First-principles data

r2SCAN+rVV10 gives the (100) surface of Sr3SiO (Pnma) (14.1 Å film) an E_vac − E_CBM of 1.72 eV.
Stillinger-Weber (force field) gives triclinic Cd₄ZnHgTe₆ (cadmium zinc mercury telluride) (P1, No. 1) a cell volume per atom of 32.9 Å3/atom.
HSE06 hybrid DFT predicts that an iridium dopant on a tantalum site (Ir_Ta) in B-Ta₂O₅ (1 out of 8) (remark: doubtful: the result may have an error that comes from the set-up or the analysis) has a largest on-site spin moment of 0.815 μ_B.
HSE06 hybrid DFT gives tetragonal BaZrO₃ (barium zirconium oxide) (I4/mcm, No. 140) a calculated largest gap near E_F of 4.725 eV and a calculated electronic gap between occupied and empty levels of 4.725 eV. As measured, BaZrO3 (cubic perovskite, Pm-3m) has a band gap of 5.3 eV.
r2SCAN meta-GGA predicts that a silver dopant on a vanadium site (Ag_V) in α-Zn₃V₂O₈ (1 out of 4) has a substitution energy E_sub of 12.63 eV.
DFT (PBEsol) predicts that Zr substituting for Nb in a sheet of NbSn3S8 (1 in 4) has an electron work function of 5.71 eV.
r2SCAN meta-GGA gives Hf substituting for V in scheelite-type ScVO4 (I41/a) (1 in 10) a total magnetic moment per cell of 1 μ_B and a largest on-site spin moment of 0.112 μ_B.
DFT (PBEsol) predicts that tetragonal Lu-Au-Sn compound Lu₂Au₂Sn (P4₂/mnm, No. 136) has a lowest ω_opt(Γ) (< 0 if imaginary) of 44.38 cm^-1.
HSE06 hybrid DFT gives a neutral manganese-site vacancy (V_Mn) in cubic MnO₂ (manganese oxide) (Fd-3m, No. 227) (in the oxygen-rich limit, using a cell of 24 atoms) (remark: not the ground state; doubtful: it includes the strain energy of another functional's geometry) a formation energy E_f of 6.35 eV.
HSE12s+SOC gives D019 MoIr₃ a mean density of states in a window of roughly ±0.4 eV centred on E_F of 0.496 states/eV per atom.
DFT (PBEsol) gives orthorhombic Ti-Ag-Au compound Ti₆Ag₃Au₅ (Amm2, No. 38) a density ρ of 11.53 g/cc, a nearest-neighbor distance averaged over all atoms of 2.743 angstrom, a lattice parameter a of 4.712 angstrom, a length of lattice vector b of 4.712 angstrom, a unit-cell edge length c of 20.70 angstrom and an average distance between Au and its 10 nearest neighbours of 2.812 angstrom.
vdW-DF gives a neutral tellurium-on-selenium antisite (Te_Se) (site 1 of 2) in orthorhombic ordered ZnSe₀.₇₅Te₀.₂₅ (Amm2, No. 38) (relative to the pure elements, supercell of 32 atoms) (remark: doubtful: it includes the strain energy of another functional's geometry) a formation energy E_f of 1.10 eV.
N12-SX predicts that the (10-11) surface of Cs3Bi2Cl9 (P321) (10.8 Å film) has a calculated band gap of 4.04 eV. In experiments on bulk Cs3Bi2Cl9 (Pnma), the optical gap is 3.02 eV (UV-vis absorption).
DFT (PBEsol) predicts that the (100) surface of Pd8Au2Te (C2/m) (6.9 Å film) has a surface energy per unit area of 1.78 J/m².
PET-OMAD-S (machine-learned potential) predicts that tetragonal Ba-Sr-Ca compound Ba₄Sr₄Ca₅ (I4/m, No. 87) has a bulk modulus B of 12 GPa.
r2SCAN meta-GGA gives a neutral antimony-site vacancy (V_Sb) (site 2 of 3) in rhombohedral ordered InP₀.₂₅Sb₀.₇₅ (R3m, No. 160) (calculated in a cell of 32 atoms) an average displacement of first-nearest-neighbor atoms away from the defect site of -0.216 angstrom and a largest displacement magnitude among host-lattice atoms of 0.405 angstrom.
DFT (PBEsol) gives a (10-10) film of Sc3Ru2NiSn3 (about 13 Å thick (on the ordered crystal's own axes), with Lu for the outermost Sc) a mean density of states in a window of roughly ±0.2 eV centred on E_F of 0.808 states/eV per atom.
MS0 gives a tin dopant on a platinum site (Sn_Pt) in tetragonal Pt₂Si (1 out of 16) (remark: doubtful) a substitution energy E_sub of 3.28 eV.
r2SCAN meta-GGA gives a neutral tungsten-site vacancy (V_W) (site 2 of 2) in orthorhombic ordered TaW₀.₇₅Mo₀.₂₅ (Pmmm, No. 47) (calculated in a cell of 32 atoms) (remark: doubtful: the average over energy may be far from the value at the Fermi level itself, and can even change the other way) a mean density of states in a window of roughly ±0.4 eV centred on E_F of 0.825 states/eV per atom.
DFT (PBEsol) predicts that orthorhombic Ti-Mn-Pd-Cd compound Ti₂Mn₃PdCd₂ (Fmmm, No. 69) (remark: doubtful) has a cell volume per atom of 14.8 Å3/atom.
PET-OMat-S (machine-learned potential) gives Zr4NiPtGe2Si2 (Cm) a G_VRH of 72.24 GPa, an isotropic Young's modulus in the Voigt–Reuss–Hill (VRH) scheme of 186.6 GPa, a frequency of the highest optical mode at Γ in the computed cell of 397.5 cm^-1, an energy relative to the composition-weighted average of Zr₂NiGeSi and Zr₂PtGeSi in their C2/m forms of 6.185 meV atom⁻¹, a Poisson's ratio (Voigt–Reuss–Hill average) of 0.291 and a longitudinal wave velocity of the polycrystalline aggregate of 5.554 km s⁻¹.
DFT-LDA predicts that a rhodium dopant on a selenium site (Rh_Se) in beta-GaSe (1 out of 16) (remark: doubtful) has a total magnetic moment per cell of 0.001 μ_B and a largest on-site spin moment of 0.000 μ_B.
DFT (PBEsol) gives Hf3ZrN3 (R3m) a cell volume per atom of 13.1 Å3/atom.
DFT (PBEsol) predicts that monoclinic Cd₆S₅Se (P2/m, No. 10) has a mean density of states in a window of roughly ±0.4 eV centred on E_F of 0.204 states/eV per atom.
DFT (PBEsol) predicts that the (010) monoclinic LaSbP₂ surface (Cm, No. 8) (slab thickness = 4.0 Å) (remark: doubtful: the cells may differ in a second way, such as a distortion that only some of them made, so their differences needn't come from the stated change) has a surface energy per unit area of 0.68 J/m².
LAK predicts that monoclinic BaN₃Cl (P2₁/m, No. 11) (remark: doubtful: it includes the strain energy of another functional's geometry) has a formation energy from the elements of -1.16 eV atom⁻¹.
r2SCAN+SOC predicts that CaYPd5Si2 (P4/mmm) has a mean density of states in a window of roughly ±0.4 eV centred on E_F of 0.445 states/eV per atom.
HSE06 hybrid DFT predicts that tetragonal W₅As₄ (tungsten arsenide) (I4/m, No. 87) (remark: doubtful: it includes the strain energy of another functional's geometry) has a formation energy from the elements of -0.08 eV atom⁻¹.
DFT (PBEsol) gives a neutral Ru-on-Cu antisite in Ba3RuCu2O9 (P-3m1) (30-atom cell) (remark: doubtful) a mean density of states in a window of roughly ±0.4 eV centred on E_F of 0.511 states/eV per atom, a spin polarization near the Fermi level of 16.35 %, a total magnetic moment per cell of 1.335 μ_B and a largest on-site spin moment of 0.875 μ_B.
DFT (PBEsol) gives trigonal TiNbCAs (P-3m1, No. 164) an elastic constant C33 of 356.6 GPa, an elastic constant C44 of 184.5 GPa, a Poisson's ratio (Voigt–Reuss–Hill average) of 0.224, a longitudinal wave velocity of the polycrystalline aggregate of 7.434 km s⁻¹, a v_t (polycrystal) of 4.432 km s⁻¹ and a θ_D from elastic constants of 613.6 K.
DFT (PBEsol) gives orthorhombic Pt-Al compound Pt₂Al (Pnma, No. 62) a formation energy from the elements of -0.86 eV atom⁻¹. In the lab, Pt2Al (Pmma) shows a formation enthalpy of -264 kJ/mol (quoted from the de Boer 1988 and Pretorius 1991 compilations).
r2SCAN meta-GGA gives trigonal ScInCr₂O₈ (scandium indium chromium oxide) (P-3m1, No. 164) a cell volume per atom of 15.9 Å3/atom.